{"formula": "orthorhombic Ag2CrO4", "sg": "No. 70", "xc": "HSE06 hybrid DFT", "theoretical band-gap energy [eV]": 1.6, "measured": "Ag2CrO4 (orthorhombic, Pnma): band gap = 1.69 eV (powder, 300 K, UV-vis diffuse reflectance)"}
{"formula": "orthorhombic Rh3Zn2Ge", "sg": "No. 63", "xc": "r2SCAN meta-GGA", "formation energy from the elements [eV/atom]": -0.6}